| crystal | space group | case | expt. | functional | remark | result |
|---|---|---|---|---|---|---|
| Ag1 Hf1 Zn2 | Fm3̄m, cubic | at the lattice parameters of LaAgZn₂ | - | DFT-r2SCAN | - | mean nearest-neighbor separation 2.995 angstrom; mean bond length between the Hf site and its 8 nearest neighbours 2.995 angstrom |
| Al1 Ga2 N4 Sc1 | Pm, monoclinic | - | - | r2SCAN0 | - | calculated band gap Eg 5.0 eV |
| Ba2MgS2Br2 | I4/mmm | - | - | DFT-HSE06 | - | calculated band gap Eg 3.4 eV |
| HfNi2Si2 | I4/mmm | +1.5% uniaxial strain along [100] | - | vdW-DF2 | - | electronic DOS in a window of about ±0.2 eV centered on the Fermi energy 0.523 states/eV per atom; strain energy per atom 1.347 meV/atom; σ_uniaxial (tensile > 0) 2.124 GPa |
| Be2 S3 Te1 Zn2 | Cm, monoclinic | - | - | DFT-PBEsol | - | volume 19 Å^3/atom |
| In1 N2 Sc1 | R3̄m, rhombohedral | - | - | PET-MAD-S 1.6 (machine-learned potential) | without LO-TO splitting | highest phonon wavenumber at q = 0 (without LO–TO splitting) 607 1/cm |
| Se1 Te1 V1 | P3̄m1, trigonal | at the lattice parameters of MoSeTe | - | HSE06+D3(BJ) | - | total magnetic moment per atom 0.4 μB per atom |
| Ba4P2S | Fd-3m | - | - | DFT-PBEsol | - | compression modulus 31 GPa |
| Cs1 H1 S1 | P2₁/m, monoclinic | - | - | HISS | - | calculated minimum vertical band gap 4.694 eV |
| Sb2Se2Te | R-3m | -1% uniaxial strain along [11-20] | unstrained Sb2Se2Te (R3m): volume = 28.79 Å³/atom (diffraction) | HSE06+D3 | - | volume 29 Å^3/atom |
| C1 Cr2 N3 Zr2 | Imm2, orthorhombic | ferromagnetic | - | DFT-r2SCAN | - | total magnetic moment per atom 0.3 μB per atom |
| Sr4SeTe3 | Cmmm | +1.2% uniaxial strain along [100] | - | MVS | - | calculated band gap Eg 2.4 eV |
| In5 N2 P3 | Imm2, orthorhombic | - | - | PET-OMat-S (machine-learned potential) | - | compression modulus 72 GPa |
| C9H7N5 | P-1 | - | - | GW (G0W0@r2SCAN) | - | calculated minimum vertical band gap 6.372 eV |
| Ga5 Ir1 U1 | P4/mmm, tetragonal | uniaxial strain ∥ [100]: +0.5% | - | SevenNet-0 (machine-learned potential) | - | strain energy per atom 0.136 meV/atom; σ_uniaxial (tensile > 0) 0.501 GPa |
| Ca1 F1 O1 | C2/m, monoclinic | - | - | DFT-HSE06 | - | compression modulus 89 GPa |
| As1 Ga1 In4 Sb4 | Imm2, orthorhombic | biaxial ε∥ = +0.8%, (001) plane | - | DFT-PBEsol | - | volume 32 Å^3/atom |
| O3 S1 | P2₁/c, monoclinic | - | - | r2SCAN+D3(BJ) | - | median optical excitation energy 11.61 eV |
| TaNb5P6 | Amm2 | -2% biaxial strain in the (100) plane | - | DFT-r2SCAN | - | lattice parameter a 6.738 angstrom; b lattice parameter 3.262 angstrom; c-axis lattice parameter 16.97 angstrom; theoretical density 7.404 g/cm3; mean nearest-neighbor separation 2.526 angstrom; shortest center-to-vertex distance in the Nb coordination polyhedron 2.527 angstrom |
| WCoFe6 | Fmmm | - | - | PET-OMat-S (machine-learned potential) | - | volume 11 Å^3/atom |
| W2MoSe4Te2 | P3m1 | +1.5% biaxial strain in the (0001) plane | - | rev-vdW-DF2 | doubtful | directionally averaged hole effective mass (harmonic mean) 0.999 m_0 |
| Cd1 Ga4 Sb4 Se1 | R3m, rhombohedral | biaxial ε∥ = +1.6%, (0001) plane | - | WC | - | calculated band gap Eg 0.0 eV |
| C5 Nb1 Ta3 | Cm, monoclinic | - | - | OFR2 | doubtful: it includes the strain energy of another functional's geometry | formation energy -0.3 eV per atom |
| Co8 Mo1 Nb2 Ta1 | P3m1, trigonal | - | - | DFT-PBEsol | - | total magnetic moment per atom 0.2 μB per atom |
| Ag1 Au1 Lu1 | I4mm, tetragonal | - | - | DFT-PBEsol | - | elastic Debye temperature θD 225.7 K |
| Ge4 Se5 Sn1 | Immm, orthorhombic | - | - | DFT (LDA) | doubtful: it includes the strain energy of another functional's geometry | formation energy -0.3 eV per atom |
| Pd2 Si1 | I4/mmm, tetragonal | +2.25% shear deformation between [100] and [001] | - | SCAN | - | electronic DOS in a window of about ±0.2 eV centered on the Fermi energy 0.334 states/eV per atom |
| FeCo2Ga3 | P4/mmm | +1% biaxial strain in the (001) plane | - | DFT-PBEsol | doubtful | strain energy per atom 1.919 meV/atom |
| Br6 Ga1 K1 | P1, triclinic | uniaxial strain ∥ [001]: -1% | - | DFT (LDA) | doubtful | directionally averaged hole effective mass (harmonic mean) 3.062 m_0 |
| O6 Pd2 Sr1 | P3̄1m, trigonal | - | - | rSCAN | doubtful: it includes the strain energy of another functional's geometry | formation energy -1.0 eV per atom |
| Cu2 O5 Sr2 | Pbam, orthorhombic | uniaxial strain ∥ [100]: -1.2% | - | r2SCAN+SOC | - | electronic DOS in a window of about ±0.4 eV centered on the Fermi energy 0.473 states/eV per atom |
| Ge5 Se6 | R3̄m, rhombohedral | - | - | rev-vdW-DF2 | - | volume 23 Å^3/atom |